First-principles data

r2SCAN meta-GGA predicts that Ba2Pd2In (Immm, #71) (remark: the magnetic order is undecided) has a magnetic moment of 0.07 μB per atom. r2SCAN meta-GGA predicts that Pb3(AsO4)2 (C2) has a density of 7.45 g/cm³, an energy above competing phases of -65 meV/atom and a cohesive energy of 4.29 eV/atom. Experimentally, Pb3(AsO4)2 (phase not stated) has a density of 7.8 g/cm³ (given as specific gravity). r²SCAN+rVV10 predicts that defect chalcopyrite CdGa2Se4 (I-4) has a calculated least direct gap of 1.96 eV. Measurements on it find a smallest direct gap of 2.43 eV (direct, optical absorption). r2SCAN meta-GGA predicts that CsRbBa2F6 (Cmcm, #63) has a volume of 21.3 Å³ per atom. DFT (PBE) gives Ca5Au3 (I4/mcm) a magnetic moment of 0.00 μB per atom. r2SCAN meta-GGA gives U2CoSb4 (P-4m2, #115) a volume of 25.1 Å³ per atom. DFT (PBE) gives Th3Si (Pm-3m) a density of 10.98 g/cm³, an energy above competing phases of 239 meV/atom, a cohesive energy of 6.03 eV/atom and a states at Fermi level of 1.24 per eV per atom. r²SCAN+rVV10 gives LaNbO2F4 (P63/m, #176) a magnetic moment of 0.00 μB per atom. HSE (25% exact exchange in Si, 33% in Ge) predicts that gallium-doped germanium grown at 600 °C with a dopant concentration of 10^20.45 cm⁻³ has an acceptor level of 0.00983 eV. r2SCAN meta-GGA gives CaNi (R-3m, #166) a density of 4.30 g/cm³, a cohesive energy of 3.22 eV/atom and a states at Fermi level of 0.583 per eV per atom. r²SCANh gives Sr2Mn2O5 (Pbam, #55) a magnetic moment of 0.00 μB per atom. r2SCAN meta-GGA predicts that Li6TlSbO6 (R-3m, #166) has a calculated band gap of 3.87 eV. Our DFT code (PBEsol) gives Si: the Si(001) surface with 4 N and 2 H added, structure c7678a an energy from the start of -5.89 eV. PBE with harmonic transition-state theory and trapping gives H in a dilute Al–Sc alloy (10000 ppm Sc) at 105 °C a log10 of the permeability in mol/(m s Pa^½) of -18.56. optB86b-vdW gives HgAs2O3 (P6/mmm) a volume of 23.0 Å³ per atom. r2SCAN meta-GGA gives CrB (chromium monoboride) (Cmcm, #63) a largest atomic moment of 0.59 μB, a magnetisation of 0.00 T, a size of the spin polarisation at Fermi level of 0.0 % and a lead of parallel spins over the best other order of -8 meV per magnetic atom. r²SCAN+rVV10 gives Cu3VO4 (copper(I) vanadate) (I-42m, #121) a formation energy of -1.36 eV per atom. r²SCAN+rVV10 predicts that wurtzite magnesium telluride (P63mc, #186) has a calculated band gap of 3.15 eV. When it is measured, the band gap is 3.49 eV (β, wurtzite, direct). r2SCAN meta-GGA predicts that a (10-14)-oriented RaThN2 surface (R-3m, #166) has a surface energy of 0.42 J/m². r2SCAN meta-GGA gives a (111) slab of ZrP2 (zirconium diphosphide) (Pnma, #62) a work function of 4.27 eV. r2SCAN meta-GGA gives KVN2 (P4/nmm, #129) a mean surface energy of the equilibrium shape of 0.38 J/m², a share of the equilibrium shape on its main form of face of 74 %, a flatness of the equilibrium shape of 5.02, an elongation of the equilibrium shape of 1, a sphericity of the equilibrium shape of 0.60 and a formation energy of a 5 nm particle of -0.838 eV per atom. r²SCAN+rVV10 predicts that PdGeP (Pbca, #61) has a formation energy of -0.30 eV per atom. r2SCAN meta-GGA gives a (110)-oriented BaSrPtBi surface (F-43m, #216) a surface energy of 0.23 J/m². r²SCAN+D4 predicts that Pt2Te3 (Pmmn, #59) has a volume of 28.7 Å³ per atom. Experiment gives Pt2Te3 (R-3m) a volume of 23.54 Å³/atom (diffraction). Quantum ESPRESSO (PBE) predicts that a 3C-C layer (10 µm, 5e16 cm⁻³ doping) (remark: an upper limit) has a log10 of the tunnelling current at breakdown of -20 A/cm². r2SCAN meta-GGA gives AcPt2Si2 (P4/nmm, #129) a magnetic moment of 0.00 μB per atom. r2SCAN meta-GGA predicts that a (11-22)-oriented Ho5Ir3 surface (P63/mcm, #193) has a work function of 3.18 eV. HSE06 defect energies in mass action gives 4H-SiC grown at T = 1800 °C with anion share 0.8 and doped with Al to 10^18.9 cm^-3 (remark: in holes, at the solubility limit) a log10 of the doping limit per cm³ of 18.61. r2SCAN meta-GGA predicts that NiPaTe (P4/nmm, #129) (remark: the magnetic order is undecided) has a magnetic moment of 0.00 μB per atom. PET-MAD corrected by r²SCAN, by classical dynamics predicts that cubic perovskite rubidium calcium hydride (element: H, temperature: 600, vacancies: 2) has an activation energy of H's diffusion with 2% of its sites empty, in dynamics under a potential corrected by DFT of 0.43 eV. r²SCAN+rVV10 predicts that LaGdBr6 (R3, #146) has a formation energy of -2.13 eV per atom. r2SCAN meta-GGA predicts that Cs2LiYF6 (Fm-3m) has a volume of 17.0 Å³ per atom.